With PET-OMAD-S (machine-learned potential), we obtain for cotunnite-type PbBr<sub>2</sub> (4 GPa) (remark: without LO-TO splitting) a highest zone-center phonon frequency of 153 cm⁻¹. Calculations on Zn<sub>2</sub>MgS<sub>3</sub> (P3m1) (using the MgCd<sub>2</sub>S<sub>3</sub> cell parameters) with HSE (remark: without LO-TO splitting) yield a highest zone-center phonon frequency of 332 cm⁻¹. With MACE-MPA-0 (machine-learned potential), we obtain for RhKS<sub>2</sub> (P-3m1) a formation energy of -0.73 eV per atom. With r²SCAN, we obtain for zircon-type VBiO<sub>4</sub> (remark: without LO-TO splitting) a highest zone-center phonon frequency of 876 cm⁻¹. Experiment gives it a highest zone-centre phonon of 858 cm⁻¹ (Raman). With AM05, we obtain for TiAg2Al (Fm-3m) a volume of 16.1 Å³ per atom. With SevenNet-l3i5+D3(BJ) (machine-learned potential), we obtain for cubic TiBaO<sub>3</sub> a highest zone-centre vibration of the computed cell of 738.3 cm⁻¹. With GGA-PBEsol, we obtain for AuPdZr<sub>2</sub> (P4/mmm) a resistivity at 300 K of 21.4 μΩ cm. Calculations on TiZrZn<sub>2</sub> (P4mm) with OFR2 yield a computed band gap of 0.00 eV. With PET-OMAD-S (machine-learned potential), we obtain for TaYN<sub>2</sub> (R-3m) a lowest optical phonon at the zone centre (negative if imaginary) of 138.5 cm⁻¹. Calculations on TaMoC<sub>2</sub> (P3m1) with HSE yield a volume of 12.4 Å³ per atom. With HSEsol, we obtain for Al<sub>3</sub>Mo<sub>4</sub> (P6/mmm) (using the Nb<sub>4</sub>Al<sub>3</sub> cell parameters) a computed band gap of 0.00 eV. Calculations on AlSc<sub>3</sub>N<sub>4</sub> (C2/m) (under biaxial strain of +1.5% in the (001) plane) with AM05 yield a computed band gap of 0.17 eV. Calculations on PbBaBO<sub>3</sub>Br (P3) (under biaxial strain of -1.2% in the (0001) plane) with GGA-PBEsol yield a volume of 22.1 Å³ per atom. With PET-MAD-S 1.6 (machine-learned potential), we obtain for GaB<sub>4</sub>As<sub>4</sub>Sb (Imm2) (using the GaB<sub>4</sub>P<sub>4</sub>Sb cell parameters) a lowest optical phonon at the zone centre (negative if imaginary) of 82.10 cm⁻¹. Calculations on In<sub>4</sub>PAsSb<sub>2</sub> (P-4m2) with SCAN+rVV10 yield a volume of 30.4 Å³ per atom. With HSE, we obtain for ZnSe (P4<sub>2</sub>/mnm) a computed band gap of 2.56 eV. Experiment gives ZnSe (F-43m) a band gap of 2.58 eV (298 K, direct). Calculations on Al<sub>5</sub>P<sub>3</sub>O<sub>3</sub> (Pmm2) with GGA-PBEsol yield a formation energy of -1.46 eV per atom. Calculations on ZnAg<sub>2</sub>Cl<sub>4</sub> (I-42m) with DFT-LDA yield a mean electronic relative permittivity of 3.470, a long-wavelength refractive index (mean over directions) of 1.863 and a birefringence (extraordinary less ordinary index) of -0.018. Calculations on anti-CdI2-type Ti2O (P-3m1) (+2% uniaxial strain along [1-100]) with GFN1-xTB (tight binding) yield a volume of 12.6 Å³ per atom. With rSCAN, we obtain for Ca<sub>4</sub>As<sub>2</sub>HBr (R-3m) a computed smallest direct gap of 2.032 eV. With GGA-PBEsol, we obtain for Zr2WSi6 (C222) a volume of 15.1 Å³ per atom. Calculations on TiAl<sub>2</sub>SrO<sub>6</sub> (R-3) with mTASK yield a computed smallest direct gap of 4.598 eV. Calculations on Re<sub>3</sub>TaS<sub>4</sub>Se<sub>4</sub> (P3m1) with rVV10 yield an elastic constant C13 of 12.46 GPa, an elastic constant C33 of 61.95 GPa, an elastic constant C44 of 12.99 GPa, a largest spin moment on one atom of 0.330 μB and a Poisson's ratio (Hill average) of 0.367. With r2SCAN+D4+SOC, we obtain for HgZn3SeTe3 (Amm2) a formation energy of -0.47 eV per atom. Calculations on Au2Te2Se (C2/m) with PET-MAD-S 1.6 (machine-learned potential) yield a formation energy of 0.01 eV per atom. Calculations on BeHgZn2S4 (R3m) with PET-OMAD-S+D3(BJ) (machine-learned potential) yield a bulk modulus of 78 GPa. Calculations on Na<sub>4</sub>SiCN<sub>4</sub> (C2/m) with GGA-PBEsol (remark: doubtful) yield a mean electronic relative permittivity of 3.458 and a long-wavelength refractive index (mean over directions) of 1.859. With GGA-PBEsol, we obtain for SrBa2PbTeSe3 (Pm) a volume of 33.6 Å³ per atom. With GGA-PBEsol, we obtain for Cd<sub>4</sub>Hg<sub>2</sub>SeTe<sub>5</sub> (P3m1) a formation energy of -0.31 eV per atom. With HSE, we obtain for NbTaGa<sub>2</sub>Ba<sub>2</sub>O<sub>10</sub> (P-1) a computed band gap of 4.69 eV. With HSE, we obtain for Ba2MgAl2O6 (R-3m) a computed band gap of 4.24 eV. Calculations on Pt<sub>3</sub>Rh (Pmmm) with DFT-LDA yield a formation energy of -0.01 eV per atom.